First-principles data

Ir_Ni in epsilon-FeSi-type NiSi (1-in-16 replacement) was studied in DFT-r2SCAN, where its lattice parameter along the a axis equals 4.483 Å, its mean dopant-site bond length (CN = 7) equals 2.462 Å and its change in average atomic volume equals 1.271 %.

Within DFT-PBE, Cl_Te (next to 3 In and 3 Sb) in a sheet of InSbTe₃ (1-in-12 replacement) is found to have a lattice parameter along the a axis of 4.320 Å, a lattice parameter b of 7.401 Å, a thickness between the outermost atoms of 7.335 Å, a mean dopant-site bond length (CN = 6) of 3.229 Å and an areal strain based on area per atom of 0.198 %.

Pb substituting for Li in LiGaS2 (R3m) (1 in 7) was studied in DFT-PBE, where its lattice parameter along the a axis equals 3.907 Å, its length of lattice vector c equals 20.37 Å, its mean dopant-site bond length (CN = 4) equals 2.781 Å and its change in average atomic volume equals 7.864 %.

Within DFT-r2SCAN, orthorhombic ordered Sn₀.₅Si₀.₅O₂ (#65) is found to have a lattice parameter along the a axis of 6.254 Å, a lattice parameter b of 6.426 Å and a length of lattice vector c of 2.950 Å.

In_Al in rhombohedral AlZn (#166) (1-in-16 replacement) was studied in DFT-PBE, where its lattice parameter along the a axis equals 2.908 Å, its length of lattice vector c equals 13.33 Å, its mean dopant-site bond length (CN = 12) equals 2.933 Å and its change in average atomic volume equals 2.349 %.

orthorhombic HgMgTe₃Zn (#44) was studied in DFT-PBEsol, where its lattice parameter along the a axis equals 4.470 Å, its lattice parameter b equals 4.488 Å and its length of lattice vector c equals 19.07 Å.

Within DFT-PBE, P_Se in a sheet of Se₂Ta (1-in-24 replacement) is found to have a lattice parameter along the a axis of 3.470 Å, a thickness between the outermost atoms of 3.466 Å, a mean dopant-site bond length (CN = 3) of 2.450 Å and an areal strain based on area per atom of -0.017 %.

cubic CoNbSn (#216) was studied in DFT-PBEsol, where its lattice parameter along the a axis equals 5.891 Å, its calculated density equals 8.789 g cm⁻³, its average distance from each atom to its closest neighbor equals 2.551 Å and its mean separation ⟨d⟩ between tin and its 4 closest neighbors equals 2.551 Å. Experimentally, it has a = 5.953 Å (polycrystal, X-ray powder diffraction) and a density of 8.51 g/cm³ (half-Heusler, polycrystal, 99.86% dense, spark plasma sintered, Archimedes).

orthorhombic LiMn₂NaS₄ (#25) was studied in DFT-PBE (remark: not the ground state), where its lattice parameter along the a axis equals 3.479 Å, its lattice parameter b equals 5.295 Å and its length of lattice vector c equals 7.651 Å.

Within DFT-PBEsol, tetragonal In₂Te₅ (#87) is found to have a lattice parameter along the a axis of 7.985 Å, a length of lattice vector c of 7.292 Å, a calculated density of 6.197 g cm⁻³, an average distance from each atom to its closest neighbor of 2.856 Å and a shortest interatomic distance of 2.829 Å.

W_Ta in rhombohedral C₂HfTa (#166) (25% W-doped) was studied in DFT-r2SCAN, where its lattice parameter along the a axis equals 3.196 Å, its length of lattice vector c equals 15.73 Å, its mean dopant-site bond length (CN = 6) equals 2.227 Å and its change in average atomic volume equals -1.052 %.

Within DFT-r2SCAN, Mg_Ag in B1 AgCl (25% Mg-doped) is found to have a lattice parameter along the a axis of 5.590 Å, a mean dopant-site bond length (CN = 6) of 2.795 Å and a change in average atomic volume of 2.654 %.

Within DFT-PBEsol, rhombohedral PtS₈Sn₃ (#166) is found to have a lattice parameter along the a axis of 7.307 Å, a length of lattice vector c of 17.54 Å, a calculated density of 4.961 g cm⁻³, an average distance from each atom to its closest neighbor of 2.462 Å and a mean separation ⟨d⟩ between sulfur and its 3 closest neighbors of 2.523 Å.

Within DFT-PBEsol, tetragonal CdCr₂Se₄ (#141) is found to have a lattice parameter along the a axis of 7.559 Å and a length of lattice vector c of 10.68 Å.

Within DFT-PBE, ZrTi3O8 (P1) is found to have a lattice parameter along the a axis of 4.934 Å, a lattice parameter b of 4.952 Å and a length of lattice vector c of 5.297 Å.

Within PBE+D3(BJ), trigonal ordered MoS₁.₇₅Se₀.₂₅ (#156) is found to have a lattice parameter along the a axis of 3.165 Å and a length of lattice vector c of 24.34 Å.